compound, symmetry, functional, remark, result, experimental value
TlLaZnSe3, Cmcm, r2SCAN+rVV10, -, closest Zn–Se contact distance 2.43 Å; closest La–Se contact distance 2.99 Å; closest Tl–Se contact distance 3.35 Å, -
C₁₉H₁₅FeNO₃, P-1, HSE06 hybrid DFT, -, theoretical Eg 2.63 eV, -
PdNF, P-1, r2SCAN+rVV10, -, Pd 4d PDOS at EF (states/eV/Pd atom) 0.62; N 2p PDOS at EF (states/eV/N atom) 0.026; F 2p PDOS at EF (states/eV/F atom) 0.10, -
Ba₆Te₃Se₂S, C2/m, r2SCAN+rVV10, -, electron effective mass for density of states calculations 0.99 m0; effective density of states in the conduction band at 300 K 2.5e+19 per cm³; gap to the next-higher conduction band 0.45 eV; hole effective mass mh* 0.79 m0; effective hole mass for density of states calculations 1.3 m0; hole effective density of states (Nv) at 300 K 3.8e+19 per cm³, -
Ag₂Br₂Cl, C2/m, r2SCAN+rVV10, -, elastic constant C46 2.6 GPa, -
CsNH2SO3, P21/c, r2SCAN meta-GGA, -, ratio of bulk modulus to shear modulus 1.88; longitudinal sound velocity 3.00 km/s; shear-wave speed cs 1.68 km/s; Debye sound velocity vD 1.87 km/s; Debye characteristic temperature 226 K; minimal lattice thermal conductivity (k_min) 0.59 W m-1 K-1, -
CdBi₂, I4/mmm, r2SCAN+rVV10, elastically unstable, elastic constant C11 11.3 GPa; elastic constant C12 -17.4 GPa; elastic constant C13 4.8 GPa; elastic constant C33 76.8 GPa; elastic constant C44 -5.8 GPa; elastic constant C66 39.5 GPa, -
C12H10Br2N2Zn, P-1, r2SCAN+rVV10, -, shear modulus 4.5 GPa; elastic modulus 12.1 GPa; ν 0.35; crystal density 2.15 g/cc; bulk modulus 12.8 GPa; AU 2.0, -
Hf₃Pd₁₂Zn, P4/mmm, r2SCAN meta-GGA, -, ρλ figure of merit along the worst transport axis 43.5 ×10⁻¹⁶ Ω m², -
NiCo₂Mn₃(PO₄)₆, P1, r2SCAN+U, -, number of electrons in occupied 3d states per Ni atom 8.2; mean energy of the filled nickel 3d states measured from the valence band edge -1.66 eV; number of electrons in occupied 3d states per Co atom 7.1; mean energy of the filled cobalt 3d states measured from the valence band edge -2.77 eV; number of electrons in occupied 3d states per Mn atom 4.8; mean energy of the filled manganese 3d states measured from the valence band edge -4.86 eV, -
ZnPdO3, R-3, r2SCAN meta-GGA, -, number of electrons in occupied 3d states per Zn atom 9.9; mean energy of the filled zinc 3d states measured from the valence band edge -4.80 eV; number of electrons in occupied 4d states per Pd atom 7.9; mean energy of the filled palladium 4d states measured from the valence band edge -3.77 eV; number of electrons in occupied 2p states per O atom 5.0; mean energy of the filled oxygen 2p states measured from the valence band edge -3.36 eV, -
AgCoCl4, P2/c, r2SCAN+U+rVV10 shifted to the HSE06 gap, -, refractive index at 589 nm for light polarized along b 1.86; principal index of refraction at λ = 589 nm with vibration direction 46° from c 1.93; principal refractive index at 589 nm (28° from a) 2.44, -
Ba₂BiCuO₆, I4/mmm, r2SCAN meta-GGA, -, ⟨V_Bader⟩(Ba) 22.0 Å³; ⟨V_Bader⟩(Bi) 12.2 Å³; ⟨V_Bader⟩(Cu) 8.2 Å³; ⟨V_Bader⟩(O) 12.9 Å³, -
Cs₄NaCuO₂Se, P4/mmm, r2SCAN+rVV10, -, ΔEf -1.19 eV per atom, -
V₁₂CoSi₃, Pmmm, r2SCAN meta-GGA, -, real part of the dielectric function at 633 nm -6.5; imaginary permittivity ε″ at 633 nm 32, -
C7H7ClN2S, P-1, r2SCAN+rVV10, -, volume per atom 11.1 A^3/atom, "volume 11.51 Å³/atom (100 K, diffraction)"